DFT results

Crystal & Symmetry & System & Theory & Result & observed \\
\hline
ordered Hg$_{0.5}$Cd$_{0.5}$Se & P$\bar{4}$m2 & - & G₀W₀@r2SCAN (with r2SCAN's spin-orbit coupling added) & calculated least direct gap by G0W0 with spin-orbit coupling 0.48 eV; calculated excess of the least direct gap over the band gap by G0W0 with spin-orbit coupling 0.00 eV & - \\
Cu5Cr2O10 & P-1 & - & r2SCAN+U+rVV10 & density 4.91 g/cm³; energy above competing phases 83 meV/atom & - \\
tetragonal triiron boride & I$\bar{4}$ & - & DFT (r2SCAN) & volume 10 Å³/atom & - \\
CoAs$_2$O$_6$ & P$\bar{3}$1m & $\mathrm{v_{O}}^{×}$ & r2SCAN+U & change of the net moment by a vacancy 0.00 μB & - \\
Ca$_{11}$Fe$_2$N$_{10}$(0 1 0) surface & Cm & - & DFT (r2SCAN) & surface energy 1.5 J/m2 & - \\
Ca3Si8P14 & P21/c & - & DFT (r2SCAN) & calculated band gap 1.1 eV & - \\
LiIr$_2$O$_6$(10$\bar{1}$0) surface & P321 & - & the study of adsorption in BEEF-vdW (on RPBE's structures) & spread of the adsorption energy of H over BEEF-vdW's ensemble 0.14 eV; spread of the adsorption energy of S over BEEF-vdW's ensemble 0.51 eV; spread of the adsorption energy of H less that of S over BEEF-vdW's ensemble 0.45 eV & - \\
Zr18Al18C30Cl & P31m & no spin & DFT (r2SCAN) & formation energy -0.6 eV/atom & - \\
Ga$_3$AsTe$_3$ & Cm & - & r2SCAN+rVV10 & calculated band gap 0.0 eV & - \\
γ-indium(III) selenide & P6$_1$ & - & r2SCAN+rVV10 & volume 29 Å³/atom & volume 28.22 Å³/atom (diffraction) \\
V2InN & P63/mmc & (10-12) surface & DFT (PBEsol) & surface energy 1.7 J/m2 & - \\
clinoenstatite-type magnesium metagermanate(1 1 0) surface & - & - & DFT (r2SCAN) & semilocal electron affinity 3.89 eV; semilocal ionisation energy 7.34 eV & - \\
Mg2Pt2Ga & Immm & - & DFT (r2SCAN) & energy of the cheapest swap of two unlike atoms 0.88 eV & - \\
TaW & Cmmm & - & r2SCAN+rVV10 & volume 17 Å³/atom & - \\
Th$_2$Pd$_2$In & P4/mbm & - & DFT (r2SCAN) & net magnetic moment 0.0 μB/atom & - \\
CaTa3NbO11 & P6322 & - & r2SCAN+U, scaled to measurement & energy of Mn²⁺'s emission from r2SCAN+U 1.97 eV & - \\